First-principles data

Experimentally, Ag3In (Pm-3m) has a volume of 17.79 Å³/atom (diffraction). Within OFR2, α′-Ag3In is found to have a cell volume per atom of 17.9 Å3/atom.
Experimentally, unstrained Sc2O3 (Ia-3) has a volume of 11.96 Å³/atom (diffraction). Within PET-OMAD-S (machine-learned potential), B-type Sc2O3 (C2/m) (+0.75% uniaxial strain along [001]) is found to have a cell volume per atom of 11.0 Å3/atom.
HfTiZnGa (I-4m2, No. 119) was studied in LDA, where its cell volume per atom equals 15.7 Å3/atom.
Within HSE06, Ba4As (Pm-3m, No. 221) is found to have a cell volume per atom of 57.1 Å3/atom.
Within HSE06, Sc2TiGaO (P4/mmm) is found to have a cell volume per atom of 15.7 Å3/atom.
Within HSE06, HfRuCoGa (F-43m, No. 216) is found to have a cell volume per atom of 14.2 Å3/atom.
Ca3As2P (P-62m) was studied in PBEsol, where its cell volume per atom equals 24.7 Å3/atom.
Within r2SCAN, BeCd5S4Se2 (Cm) is found to have a cell volume per atom of 24.4 Å3/atom.
BaCuSn2 (R-3m, No. 166) was studied in HSE06, where its cell volume per atom equals 28.3 Å3/atom.
Within HSE06, Ti2PdPtGe2 (P-4m2, No. 115) is found to have a cell volume per atom of 17.2 Å3/atom.
tetragonal BaNi2P4 was studied in r2SCAN, where its cell volume per atom equals 17.5 Å3/atom.
In the lab, unstrained CuGaS2 (I-42d) shows a volume of 18.72 Å³/atom (diffraction). chalcopyrite CuGaS2 (I-42d) (-3% uniaxial strain along [110]) was studied in HISS+SOC, where its cell volume per atom equals 18.4 Å3/atom.
Within MACE-MPA-0 (machine-learned potential), BaSrPt2Ni2 (Imm2, No. 44) is found to have a cell volume per atom of 19.6 Å3/atom.
Within HSE06, Hf5W (P4/mmm) is found to have a cell volume per atom of 21.6 Å3/atom.
Within r2SCAN, CaAgSbO4 (I-4) is found to have a cell volume per atom of 19.4 Å3/atom.
Within r2SCAN+D4, LiH2I (P21/m, No. 11) is found to have a cell volume per atom of 19.8 Å3/atom.